HfTiSi (P4/nmm)
functional: GGA-PBEsol
density of states within about 0.2 eV of the Fermi level: 0.721 states/eV per atom

Li6UO6 (R-3m), +3% uniaxial strain along [1-100], other dimensions held
functional: r²SCAN
energy relative to the unstrained cell: 4.688 meV/atom
uniaxial stress, positive in tension: 4.326 GPa

TiPdGe (P-6m2)
functional: HSE06
remark: without LO-TO splitting
highest zone-center phonon: 249 cm⁻¹

TaNa3F8 (C2/c, No. 15), +2% equibiaxial strain in (100)
functional: G0W0+BSE
binding energy of the lowest direct exciton: 3.456 eV
energy of the lowest bright exciton: 6.957 eV
refractive index at 589 nm with excitons: 1.464

Ag2Sb2MnS6 (C2/m, No. 12)
functional: MACE-MPA-0 (machine-learned potential)
remark: without LO-TO splitting
highest zone-center phonon: 264 cm⁻¹

Ir2Mo5Nb (P-4m2, No. 115)
functional: HSE06
remark: doubtful: it includes the strain energy of another functional's geometry
formation energy: -0.15 eV per atom

Cs2S5 (C2/m, No. 12)
functional: PET-OMAD-S (machine-learned potential)
formation energy: -0.63 eV per atom

A15 PtCr3 (Pm-3n, No. 223), +0.75% equibiaxial strain in (111)
functional: r2SCAN-L
volume: 12.6 Å³ per atom
lab value: unstrained PtCr3 (Pm-3n): volume = 13.08 Å³/atom (diffraction)